Compound  Space group  System  Method  Result  experimental value
Ru2BaC2  I4/mmm  -  r²SCAN  calculated bandgap 0.00 eV  -
Os4EuB4  P42/n  -  PBE  bulk modulus K 247 GPa  -
ReS2Br8  C2/m  -  r2SCAN+rVV10  D_calc 4.54 g/cm3; cohesive energy (E_coh) 2.49 eV per atom  -
Cs3SeS2  P-62m  -  r²SCAN  calculated smallest direct band-gap energy Eg,dir 1.57 eV  -
Rh2CrFeO6  R3  start: r²SCAN  spin-polarised G0W0 from r2SCAN  lowest empty d level relative to the conduction band minimum (G0W0 on top of r²SCAN) 0.00 eV  -
SrGe2  P-3m1  -  HSE06  magnetic moment 0.00 Bohr magnetons per atom  -
Sr2MgWO6  R-3  -  r²SCAN  mean atomic volume 12.4 Å3/atom  -
AsBr2Cl5  P21  -  r2SCAN+D4  mean atomic volume 33.1 Å3/atom  -
BaAl2O4  Ima2  -  r²SCAN  mean atomic volume 14.5 Å3/atom  BaAl2O4 (P6322): volume = 14.82 Å³/atom (diffraction)
IrMnAs  P-62m  -  r2SCAN+rVV10  mean atomic volume 15.1 Å3/atom  -
GaIr5Sc2B2  P4/mbm  -  r²SCAN  mean atomic volume 13.3 Å3/atom  -
cubic silver niobate  -  -  r2SCAN+rVV10  magnetic moment 0.00 Bohr magnetons per atom  -
lithium carbonate  Cmc21  start: r²SCAN  GW (G0W0 from r2SCAN)  calculated bandgap 9.41 eV  Li2CO3 (C2/c): optical gap = 7.5 eV (roughly, between 7.1 and 7.6 eV by the onset's assumed shape, at 295 K, by reflection electron energy loss spectroscopy)
NiLa4LiO8  Cmmm  -  PBEsol+DMFT at 600 K, paramagnetic  max. local √⟨m_z²⟩ (DMFT) 1.32 μ_B; largest persistent on-site moment along one axis in the paramagnetic DMFT solution 1.0 μ_B; Eg (DMFT, paramagnetic) 1.4 eV  -
La3C4N8I  P21/m  -  r2SCAN+rVV10  formation energy from the elements -1.02 eV per atom  -
GaY3O6  Cmc21  -  HSE06  calculated bandgap 5.48 eV  band gap = 5.49 eV (powder, UV-visible absorption)
Bi2CaTe4  Pnma  -  r2SCAN+rVV10  mean atomic volume 34.5 Å3/atom  -
Ni3O4  Cmmm  -  HSE06  calculated smallest direct band-gap energy Eg,dir 2.43 eV; D_calc 5.76 g/cm3  -
half-Heusler HfPtGe  F-43m  -  r²SCAN  magnetic moment 0.00 Bohr magnetons per atom  -
V4K2F13  I4/mmm  -  r²SCAN  magnetic moment 0.00 Bohr magnetons per atom  -
Ti2Th3SiO12  C2/c  -  r²SCAN  magnetic moment 0.00 Bohr magnetons per atom  -
Co2Li2GeS5  C2  -  PBEsol  D_calc 3.33 g/cm3  -
PdNi  P4/mmm  -  r²SCAN  magnetic moment 0.50 Bohr magnetons per atom  -
Cs2Ag2F9  I4/m  -  r²SCAN  magnetic moment 0.08 Bohr magnetons per atom  -
YRb3H6  P21/c  -  PBE  formation energy from the elements -0.25 eV per atom  -
Bi2Hg2PdLi  P4222  -  PBE  D_calc 11.25 g/cm3; E_hull (compound itself excluded from the hull) 45 meV/atom; cohesive energy (E_coh) 1.99 eV per atom; DOS at the Fermi level 0.36 per eV per atom  -
Al2MgTe4  I-42m  -  HSEsol  calculated smallest direct band-gap energy Eg,dir 2.28 eV; D_calc 4.45 g/cm3; E_hull (compound itself excluded from the hull) 17 meV/atom  -
Tl3Cs2I5Br2  P4/mmm  -  HSE06  calculated smallest direct band-gap energy Eg,dir 1.31 eV  -
KScTi2O6  Pc  -  r2SCAN+U  formation energy from the elements -3.22 eV per atom  -
BePt6B  Fm-3m  no spin  r²SCAN  mean atomic volume 17.5 Å3/atom  -
TlCd4K  Cmmm  -  r²SCAN  magnetic moment 0.00 Bohr magnetons per atom  -
YPdGa  Pnma  -  PBE  mean atomic volume 19.9 Å3/atom  -